First-principles data

compound & space group & system & method & remark & result & experiment \\
\hline
W7B2 & #65 & (010) facet & RPBE & - & RPBE E_ads(N2, molecular) -0.32 eV & - \\
YOF & #70 & - & r2SCAN & - & cell volume per atom 13.2 Å³ per atom & YOF (R-3m): volume = 13.10 Å³/atom (diffraction) \\
SmMgPd & #189 & - & r2SCAN & 4f moments left out & net magnetic moment μ 0.00 Bohr magnetons per atom & - \\
Pr3Al4Si6 & P-3m1 & (0001) surface & r2SCAN & - & surface energy 0.86 J/m^2 & - \\
Sm2Hf2O7 & #227 & - & HSE06 & 4f levels left out & computed Eg 5.22 eV & - \\
TaReO6 & #12 & - & r²SCAN+rVV10 & - & cell volume per atom 13.0 Å³ per atom & - \\
AcPt2Si2 & #12 & - & r2SCAN & - & crystallographic density Dx 11.58 g/cm³; E_hull (compound itself excluded from the hull) 28 meV/atom; cohesive energy per atom 5.92 eV/atom; DOS(EF) 0.42 per eV per atom & - \\
Ba2Rh & #63 & (010) facet & PBE & - & vacuum work function 2.47 eV & - \\